First-principles data

mBEEF run on Rh₂ZnIn in P4/mmm, ε_biax = +1% in the (110) plane finished: density of states within about 0.2 eV of the Fermi energy = 0.309 states/eV per atom, avg. Fermi velocity v_F = 6.656 10⁵ m/s, strain energy per atom = 3.376 meV/atom, mean biaxial stress (tension positive) = 3.584 GPa
TASK run on CdHgTe₂ in P4̄m2 finished: theoretical VBM–CBM gap = 0.79 eV
SOGGA run on Na₂NiZnO₄ in P2/m finished: density of states within about 0.2 eV of the Fermi energy = 0.391 states/eV per atom
HSE06 run on Cs₄Au₂SbAs in Amm2 finished: E_form = -0.55 eV/atom
EAM (force field) run on MoCo₂Au₂ in P3̄m1 finished: lowest zone-center optical phonon frequency (negative if imaginary) = 38.52 cm-1
HSE06 run on Ba₃SrO₄ in Cmmm finished: lattice parameter a = 7.703 Å, cell parameter along the b axis = 10.88 Å, lattice constant c = 3.846 Å, mass density = 5.806 g/cm^3, mean nearest-neighbor separation = 2.694 Å
rVV10 run on NiO₂ in P6₃mc, ε_biax = -0.75% in the (0001) plane (remark: doubtful: it relaxed to a cell whose proportions differ from the given one's by over 8%) finished: atomic volume = 10.0 Å3/atom
r²SCAN+SOC run on L12 Pt₃Cu (remark: doubtful) finished: density of states within about 0.4 eV of the Fermi energy = 0.825 states/eV per atom
rVV10 run on BP in P6̄m2, -1% uniaxial deformation along [11̄00] finished: strain energy per atom = 1.939 meV/atom, axial stress under uniaxial loading (tensile positive) = -3.704 GPa
r²SCAN+SOC run on L12-ordered CoPt₃, biaxially strained by +3% in the (001) plane, cell otherwise fixed (remark: doubtful: the run may have ended in a false, metastable or unconverged electronic or spin state) finished: net spin moment = 0.82 μ_B/atom; vs experimental value: unstrained Co0.25Pt0.75 (Pm-3m): saturation moment per atom = 0.7 μB
HSE06 run on wulfenite (PbMoO₄) in I4₁/a, external pressure of 12 GPa finished: theoretical VBM–CBM gap = 2.84 eV
HSE06+D3 run on gamma′-GaSe finished: theoretical VBM–CBM gap = 1.75 eV; vs experimental value: GaSe (layered): band gap = 2.05 eV
PBEsol run on CaVMnP₂ in I4̄m2 (remark: without LO-TO splitting) finished: top zone-centre optical mode = 396 cm-1
r2SCAN run on AgInAt₄ in I4̄ finished: lattice parameter a = 6.673 Å, lattice constant c = 12.45 Å, mass density = 6.367 g/cm^3, mean nearest-neighbor separation = 2.863 Å
HSE06 run on RbCrS₂ in R3m, ε_biax = +1% in the (101̄0) plane finished: theoretical VBM–CBM gap = 2.39 eV
PBEsol run on Ba2CrNbS6 in Fm-3m (remark: not the ground state) finished: density of states within about 0.4 eV of the Fermi energy = 0.414 states/eV per atom, electron spin polarization in an energy window around E_F = 32.97 %, isotropic shear modulus μ (Hill approximation) = 38.44 GPa, modulus of elasticity (Hill average) = 99.43 GPa, elastic modulus C11 = 131.8 GPa, elastic modulus C12 = 54.27 GPa
PBEsol run on Cd₄Hg₂Se₄TeS in Cm finished: E_form = -0.42 eV/atom
MACE-MPA-0 (machine-learned potential) run on BaMn₂PbGe in Cmcm (remark: not the ground state) finished: elastic-constant Debye temperature T_D = 207.9 K
HSE06 run on CuCNS in P6₃mc finished: theoretical VBM–CBM gap = 3.21 eV; vs experimental value: band gap = 3.6 eV
r2SCAN run on Ti2CuPb in P4/mmm finished: lowest zone-center optical phonon frequency (negative if imaginary) = 98.46 cm-1
HISS run on As₂OSeS in P1 finished: theoretical VBM–CBM gap = 1.68 eV
PBEsol run on Ga₃AlPAs₃ in P3m1, ε_biax = +2% in the (0001) plane finished: strain energy per atom = 9.034 meV/atom, mean biaxial stress (tension positive) = 3.172 GPa
vdW-DF-cx run on Ta3NbW2Ag2 in Pmm2 (remark: doubtful: it includes the strain energy of another functional's geometry) finished: E_form = 0.19 eV/atom
r2SCAN run on HfPb₂ in Cmcm finished: density of states within about 0.2 eV of the Fermi energy = 0.364 states/eV per atom